Computed values

Within SevenNet-l3i5 (machine-learned potential), B4 Fe3 Ni1 [#44] is found to have a lowest optical phonon at the zone centre (negative if imaginary) of 122.8 cm⁻¹.
Al1 B4 In1 N6 [#156] was studied in PET-OMat-S (machine-learned potential), where its shear modulus (Hill average) equals 176.3 GPa, its Young's modulus (Hill average) equals 425.3 GPa, its elastic constant C11 equals 425.7 GPa, its elastic constant C12 equals 119.6 GPa, its elastic constant C13 equals 111.9 GPa and its elastic constant C33 equals 671.9 GPa.
B2 S6 Sc1 Y1 [#148] was studied in revTPSS, where its mean electron mass equals 0.94 electron masses.
Within HSE06@PBE, Mg1 O2 Zn1 [#156] is found to have a theoretical band gap of 3.42 eV. Experiment gives Mg0.5Zn0.5O (alloy) a band gap of 4.5 eV (film).
Within SevenNet-l3i5 (machine-learned potential), tin(IV) nitride (Sn3N4) [#159] is found to have a bulk modulus of 107 GPa. In the lab, Sn3N4 (γ, spinel, Fd-3m) shows a bulk modulus of 149 GPa (equation of state).
Within GGA-PBEsol, Ga1 In1 Lu2 O6 [#187] is found to have an energy of formation of -2.65 eV per atom.
Co2 Sc1 [#227] was studied in GGA-PBE, where its net moment equals 0.59 μB per atom.
Within SevenNet-l3i5 (machine-learned potential), Al3 Ga1 O6 [#148] is found to have a volume of 9.6 Å³ per atom.
Zr4HfO10 [Immm] was studied in PET-OMAD-S (machine-learned potential), where its volume equals 10.8 Å³ per atom.
Within GGA-PBE, Mg6 Se5 Te1 [#156] is found to have a volume of 28.1 Å³ per atom.
tungsten (W) (-1.5% (001) biaxial strain) was studied in GGA-PBE, where its density equals 19.30 g/cm³, its mean distance to the nearest neighbour equals 2.739 Å, its shortest distance from W to its first shell of neighbours equals 2.739 Å, its longest distance from W to its first shell of neighbours equals 2.739 Å and its strain normal to the (001) plane equals 1.242 %. As measured, unstrained W (Im-3m) has a density of 19.3 g/cm³ (bulk).
Within GGA-PBE, In4As3P [P-43m] is found to have a bulk modulus of 51 GPa.
Al3 Ga2 N6 Y1 [#156] was studied in PET-OMAD-S (machine-learned potential), where its elastic constant C11 equals 285.7 GPa, its elastic constant C12 equals 109.0 GPa, its elastic constant C13 equals 97.90 GPa, its elastic constant C33 equals 310.6 GPa and its elastic constant C44 equals -349.8 GPa.
Within r²SCAN, Ni4 O8 Pb1 Ti1 [#216] (cell parameters taken from Ni4TiGeO8) is found to have a largest spin moment on one atom of 1.596 μB.
CsSn [Cmcm] was studied in GGA-PBE, where its volume equals 50.8 Å³ per atom. Measurements on CsSn (I41/acd) find a volume of 45.51 Å³/atom (295 K, diffraction).
Within GGA-PBE, Al1 As6 Ga5 [#156] ([1-100] axis strained uniaxially by +1.6%) is found to have a mean transverse strain of -0.355 %.
AgLiCu2Te2 [P-3m1] was studied in WC, where its energy of formation equals -0.14 eV per atom.
I2 Li4 Se2 Sr1 [#123] was studied in r²SCAN, where its theoretical band gap equals 2.49 eV.
Nb1 P1 S4 [#187] was studied in PBE+D3(BJ), where its density of states within about 0.2 eV of the Fermi level equals 0.612 states/eV per atom.
Ge1 Si4 Sn3 [#35] was studied in GFN1-xTB (tight binding), where its volume equals 25.7 Å³ per atom.
Within DFT-LDA, Nb1 O8 Ta1 Y2 [#5] (under biaxial strain of -2.25% in the (100) plane, other dimensions fixed) (remark: doubtful) is found to have a mean electron mass of 1.92 electron masses.
Within GGA-PBE, Bi1 Dy4 Ho1 Ni2 [#140] is found to have an energy of formation of -0.47 eV per atom.
Within GGA-PBE, Au3 Cs1 O2 [#164] (under biaxial strain of -2.25% in the (10-10) plane, other dimensions fixed) is found to have a hole mass (harmonic mean over directions) of 0.572 m_e, an energy relative to the unstrained cell of 2.598 meV/atom and a mean in-plane stress, positive in tension of -0.501 GPa.
Within DFT-LDA, GaAlN2 [P3m1] (+0.5% biaxial strain in the (10-10) plane) is found to have an energy relative to the unstrained cell of 0.699 meV/atom and a mean in-plane stress, positive in tension of 2.061 GPa.
Within DFT-LDA, Au1 H1 O2 [#31] (cell parameters taken from HInO2) is found to have a theoretical band gap of 0.00 eV.
Hf2 N6 Ti3 Zr1 [#8] (+1% (001) biaxial strain) was studied in MACE-MPA-0 (machine-learned potential), where its volume equals 11.0 Å³ per atom.
Within HSE06@PBE, α-cadmium(II) sulfate [#31] (+2% (100) biaxial strain) is found to have a theoretical smallest direct gap of 5.009 eV.
β-silicon nitride was studied in SevenNet-l3i5 (machine-learned potential), where its volume equals 10.6 Å³ per atom. Measurements on it find a volume of 10.40 Å³/atom (295 K, diffraction).
Within PW91, α-sodium metaaluminate [#166] is found to have a mean electron mass of 0.41 electron masses.
Within PBE+D3(BJ), Cl4 Mg1 Zn1 [#12] (+0.8% (100) biaxial strain) is found to have a theoretical smallest direct gap of 4.425 eV.
ScNbS4 [I-4] was studied in GGA-PBEsol, where its volume equals 26.6 Å³ per atom.
Within GGA-PBEsol, Al [Fm-3m] is found to have a bulk modulus of 83 GPa. Experiment gives it a bulk modulus of 72.2 GPa (fcc, 298 K).